Calculated properties

formula  symmetry  case  measured  method  result
Ca₂CdZnO₄  P4/mmm, No. 123  -  -  GGA-PBE  cell length a 4.725 Å; cell parameter along the c axis 4.704 Å; ρ_calc 5.090 g cm⁻³; average nearest-neighbor distance 2.352 Å
ilmenite-type MnNiO3  R-3  -  a = 4.905 Å (ilmenite, 298 K)  GGA-PBEsol  cell length a 4.839 Å; cell parameter along the c axis 13.35 Å; ρ_calc 5.949 g cm⁻³; average nearest-neighbor distance 1.876 Å; shortest Mn–neighbor distance in the first coordination shell 1.859 Å; largest Mn–ligand distance in the first coordination shell 1.936 Å
SnSi₅C₆  C2, No. 5  +1.6% biaxial strain in the (100) plane  -  r²SCAN  cell length a 9.948 Å; b-axis lattice constant 4.540 Å; cell parameter along the c axis 6.420 Å; ρ_calc 4.005 g cm⁻³; average nearest-neighbor distance 1.915 Å; shortest C–neighbor distance in the first coordination shell 1.888 Å
EuPbSeTe  R3m, No. 160  +1.5% biaxial strain in the (0001) plane  -  GGA-PBEsol  cell length a 4.483 Å; cell parameter along the c axis 21.43 Å; ρ_calc 7.555 g cm⁻³; average nearest-neighbor distance 3.090 Å; shortest Te–neighbor distance in the first coordination shell 3.205 Å; largest Te–ligand distance in the first coordination shell 3.236 Å
Sn₃Ge₂SiN₈  C2/m, No. 12  -  -  GGA-PBEsol  cell length a 10.44 Å; b-axis lattice constant 6.039 Å; cell parameter along the c axis 6.093 Å; ρ_calc 6.754 g cm⁻³; average nearest-neighbor distance 1.986 Å; conventional-cell β 124.8 °
Nb₃Al₅  Pmmm, No. 47  +0.75% biaxial strain in the (001) plane  -  GGA-PBEsol  cell length a 3.865 Å; b-axis lattice constant 4.052 Å; cell parameter along the c axis 8.251 Å; ρ_calc 5.316 g cm⁻³; average nearest-neighbor distance 2.752 Å; shortest Al–neighbor distance in the first coordination shell 2.705 Å
tetragonal PtS  -  +1% biaxial strain in the (001) plane  unstrained PtS (cooperite, P42/mmc): density 10.254 g/cm³ (X-ray); unstrained PtS (tetragonal, P42/mmc): a = 3.47, c = 6.109 Å  GGA-PBEsol  cell length a 3.509 Å; cell parameter along the c axis 6.017 Å; ρ_calc 10.18 g cm⁻³; average nearest-neighbor distance 2.311 Å; shortest Pt–neighbor distance in the first coordination shell 2.311 Å; largest Pt–ligand distance in the first coordination shell 2.311 Å
Ti₃Se₅S  -  two-dimensional structure  -  GGA-PBE  cell length a 6.091 Å; average nearest-neighbor distance 2.500 Å; thickness between the outermost atoms 3.121 Å; shortest Ti–neighbor distance in the first coordination shell 2.418 Å; largest Ti–ligand distance in the first coordination shell 2.579 Å
HfTi₃C₄  C2/m, No. 12  -  -  r²SCAN  cell length a 10.35 Å; b-axis lattice constant 3.126 Å; cell parameter along the c axis 5.412 Å; ρ_calc 7.129 g cm⁻³; average nearest-neighbor distance 2.174 Å; conventional-cell β 100.0 °
AsI₃  R3̄, No. 148  -  a = 7.187, c = 21.39 Å (BiI3 type, rhombohedral, hexagonal axes), density 4.73 g/cm³ (hexagonal, 298 K)  r2SCAN+D3(BJ)  cell length a 7.193 Å; cell parameter along the c axis 20.66 Å; ρ_calc 4.904 g cm⁻³; average nearest-neighbor distance 2.669 Å; shortest As–neighbor distance in the first coordination shell 2.669 Å; largest As–ligand distance in the first coordination shell 3.211 Å
MoP  P-6m2  -1.2% biaxial strain in the (0001) plane  unstrained MoP (P-6m2): a = 3.22, c = 3.19 Å, density 7.2 g/cm³ (X-ray)  GGA-PBEsol  cell length a 3.169 Å; cell parameter along the c axis 3.199 Å; ρ_calc 7.573 g cm⁻³; average nearest-neighbor distance 2.430 Å; shortest Mo–neighbor distance in the first coordination shell 2.430 Å; largest Mo–ligand distance in the first coordination shell 2.430 Å
BaSrTi₂O₆  P4/mmm, No. 123  -  -  GGA-PBEsol  cell length a 3.935 Å; cell parameter along the c axis 7.865 Å; ρ_calc 5.682 g cm⁻³; average nearest-neighbor distance 2.119 Å
Zn₇S₄Se₃  R3m, No. 160  -0.75% biaxial strain in the (0001) plane  -  GGA-PBEsol  cell length a 3.841 Å; cell parameter along the c axis 66.92 Å; ρ_calc 4.794 g cm⁻³; average nearest-neighbor distance 2.345 Å; shortest Se–neighbor distance in the first coordination shell 2.397 Å; largest Se–ligand distance in the first coordination shell 2.442 Å
Li₅CoO₄  Aea2, No. 41  -  -  PBE+U  cell length a 4.708 Å; b-axis lattice constant 8.777 Å; cell parameter along the c axis 9.409 Å
RbGe₃VO₉  P6̄c2, No. 188  -  -  PBE+U  cell length a 7.050 Å; cell parameter along the c axis 10.03 Å
stannite Cu₂ZnSnS₄  -  +1.5% uniaxial strain along [001]  unstrained Cu2ZnSnS4 (I-42m): a = 5.434, c = 10.856 Å (single crystal, single-crystal diffraction); unstrained Cu2ZnSnS4 (kesterite, I-42m): density 4.54 g/cm³ (powder, measured density, not X-ray, direct density measurement)  GGA-PBE  cell length a 5.434 Å; cell parameter along the c axis 11.12 Å; ρ_calc 4.444 g cm⁻³; average nearest-neighbor distance 2.347 Å; shortest Zn–neighbor distance in the first coordination shell 2.378 Å; largest Zn–ligand distance in the first coordination shell 2.378 Å
BiSbSe₃  -  two-dimensional structure  -  GGA-PBEsol  cell length a 4.048 Å; average nearest-neighbor distance 2.844 Å; thickness between the outermost atoms 6.917 Å
AuAgGa₂  Fm3̄m, No. 225  -  -  GGA-PBE  cell length a 6.619 Å; ρ_calc 10.18 g cm⁻³; average nearest-neighbor distance 2.866 Å
α-PbO2-type SnO₂  -  -0.75% uniaxial strain along [100]  SnO2 (Pbcn): a = 4.714, b = 5.727, c = 5.214 Å (powder, X-ray diffraction, on the paper's own axes); unstrained SnO2 (cassiterite, P42/mnm): density 7 g/cm³ (synthetic)  r²SCAN  cell length a 4.696 Å; b-axis lattice constant 5.763 Å; cell parameter along the c axis 5.251 Å; ρ_calc 7.045 g cm⁻³; average nearest-neighbor distance 2.034 Å; shortest Sn–neighbor distance in the first coordination shell 2.034 Å
B2 CuZr  -  -1.5% biaxial strain in the (111) plane  unstrained CuZr (amorphous): density 7.3 g/cm³ (melt-spun metallic glass ribbon); unstrained CuZr (Pm-3m): a = 3.256 Å (reference value quoted for comparison with XRD)  GGA-PBE  cell length a 3.255 Å; ρ_calc 7.455 g cm⁻³; average nearest-neighbor distance 2.800 Å; shortest Zr–neighbor distance in the first coordination shell 2.800 Å; largest Zr–ligand distance in the first coordination shell 2.877 Å; strain perpendicular to the (111) plane 1.570 %
Ni3V2Sb4  P63/mmc  -  -  GGA-PBE  cell length a 8.406 Å; cell parameter along the c axis 5.215 Å
MnCoPdNi  Pmmm, No. 47  -3% biaxial strain in the (100) plane  -  GGA-PBE  cell length a 3.829 Å; b-axis lattice constant 3.603 Å; cell parameter along the c axis 3.606 Å; ρ_calc 9.312 g cm⁻³; average nearest-neighbor distance 2.549 Å; shortest Mn–neighbor distance in the first coordination shell 2.549 Å
GeSc₂SeTe₃  Imm2, No. 44  -0.8% uniaxial strain along [010]  -  r²SCAN  cell length a 5.792 Å; b-axis lattice constant 5.772 Å; ρ_calc 5.323 g cm⁻³
VWCN  R3m  +1% uniaxial strain along [0001]  -  r²SCAN  cell length a 3.021 Å; cell parameter along the c axis 14.97 Å; ρ_calc 10.98 g cm⁻³; average nearest-neighbor distance 2.065 Å; shortest W–neighbor distance in the first coordination shell 2.146 Å; largest W–ligand distance in the first coordination shell 2.169 Å
BaSrNb2O6  P4/mmm  -  -  GGA-PBE  cell length a 5.789 Å; cell parameter along the c axis 4.084 Å; ρ_calc 6.147 g cm⁻³; average nearest-neighbor distance 2.212 Å
Sr₂ScCrO₅  Ima2, No. 46  -  -  PBE+U  cell length a 15.85 Å; b-axis lattice constant 5.896 Å; cell parameter along the c axis 5.747 Å
K2Sn2Se5  C2/c  at 1.5 GPa  -  r²SCAN  cell length a 11.47 Å; b-axis lattice constant 7.957 Å; cell parameter along the c axis 11.98 Å; ρ_calc 4.540 g cm⁻³; average nearest-neighbor distance 2.706 Å; shortest K–neighbor distance in the first coordination shell 3.220 Å
gamma-TiCu  P4/nmm  at 3 GPa  TiCu (γ, tetragonal, P4/nmm) at ambient pressure: a = 3.108, c = 5.887 Å; TiCu (amorphous) at ambient pressure: density 6.25 g/cm³  GGA-PBEsol  cell length a 3.056 Å; cell parameter along the c axis 5.806 Å; ρ_calc 6.823 g cm⁻³; average nearest-neighbor distance 2.549 Å; shortest Ti–neighbor distance in the first coordination shell 2.589 Å; largest Ti–ligand distance in the first coordination shell 3.105 Å
B₅P₃As₂  R3m, No. 160  -  -  GGA-PBEsol  cell length a 3.270 Å; cell parameter along the c axis 40.06 Å; ρ_calc 3.985 g cm⁻³; average nearest-neighbor distance 1.973 Å; shortest P–neighbor distance in the first coordination shell 1.944 Å; largest P–ligand distance in the first coordination shell 1.993 Å
CuZnS₂  C2/m, No. 12  -  -  GGA-PBEsol  cell length a 6.636 Å; b-axis lattice constant 3.435 Å; cell parameter along the c axis 5.979 Å; ρ_calc 4.966 g cm⁻³; average nearest-neighbor distance 2.310 Å; conventional-cell β 108.7 °
HfZrNb₂O₈  Pm, No. 6  +0.75% uniaxial strain along [001]  -  GGA-PBEsol  cell length a 5.340 Å; b-axis lattice constant 3.270 Å; cell parameter along the c axis 7.867 Å; ρ_calc 7.378 g cm⁻³; average nearest-neighbor distance 2.067 Å; shortest Nb–neighbor distance in the first coordination shell 2.040 Å
Co4HfZrSi4  C2/m  -  -  GGA-PBE  cell length a 10.33 Å; b-axis lattice constant 3.735 Å; cell parameter along the c axis 7.471 Å; ρ_calc 7.632 g cm⁻³; average nearest-neighbor distance 2.367 Å; conventional-cell β 111.2 °